Simulation summary

With HSEsol, we obtain for HfPtO₄ in I4₁md, #109 a calculated VBM–CBM gap of 2.84 eV. Calculations on InGa3As2Bi2 in Amm2 with DFT-r2SCAN (remark: metallic, and in good metals electrons carry most of the heat; the lattice part leaves out scattering by electrons, so may be too high) yield a lowest zone-center optical phonon frequency (negative if imaginary) of 33.73 cm⁻¹, an average κL at room temperature of 7.244 W/m-K and an isotopically pure lattice thermal conductivity κ_pure at room temperature, averaged over x, y and z of 7.277 W/m-K. With DFT-HSE06, we obtain for Al2InB2As5 in Cm a cell volume per atom of 19.7 Å³ per atom. Calculations on LaPdZnGe2 in I-4m2 with optB88-vdW yield an electronic density of states near the Fermi level (within about 0.2 eV) of 0.259 states/eV per atom. With DFT-PBEsol, we obtain for ilmenite-type ZnMnO₃ a calculated VBM–CBM gap of 1.12 eV. With PET-MAD-S 1.6 (machine-learned potential), we obtain for MgScPtCu in F-43m, #216 a cell volume per atom of 16.3 Å³ per atom. With rigid-ion Morse (force field), we obtain for scheelite ZrGeO₄ (at 15 GPa) a cell volume per atom of 10.0 Å³ per atom. As measured, ZrGeO4 (I41/a) at ambient pressure has a volume of 10.41 Å³/atom (diffraction). With DFT-PBEsol, we obtain for TaGeSi in C2/c, #15 a formation energy per atom of -0.39 eV atom⁻¹.